| Compound | Symmetry | Case | Method | Result | experiment |
|---|---|---|---|---|---|
| orthorhombic scandium orthoniobate | Pnc2, no. 30 | - | GW (G0W0 from HSE06) | calculated direct gap Eg,dir 5.620 eV | ScNbO4 (P2/c): optical gap = 4.8 eV (from a fit with excitons, not a Tauc plot, at room temperature, by diffuse reflectance, on a powder) |
| α-V2O5 | Pmmn | -1.5% biaxial strain in the (100) plane | optB86b-vdW | calculated band gap 1.72 eV | unstrained V2O5 (orthorhombic, Pmmn): band gap = 2.24 eV (semiconducting state, below transition temperature) |
| hexagonal Ni₂SnSb | P-6m2, no. 187 | biaxially strained by +2.4% in the (0001) plane, cell otherwise fixed | MACE-MPA-0 (machine-learned potential) | strain energy per atom 14.90 meV atom⁻¹; direction-averaged in-plane stress σip (positive for tension) 5.282 GPa | - |
| SrPtP | P-6m2 | - | PET-OMAD-S (machine-learned potential) | atomic volume 21.4 Å³/atom | - |